monoclinic Mg2CdPbSeTe3 in No. 6 by PBEsol → volume 32.7 Å³/atom
cubic Pd7Tl in No. 225 by r2SCAN → volume 15.7 Å³/atom
monoclinic C2MgN2Se2 in No. 14 by r²SCAN+D3(BJ) → volume 19.3 Å³/atom
hexagonal FeB in No. 187, +1.5% uniaxial strain parallel to [1-100] by MACE-MPA-0 (machine-learned potential) → volume 8.3 Å³/atom; vs experiment: unstrained FeB (Pnma): volume = 8.23 Å³/atom (300 K, diffraction)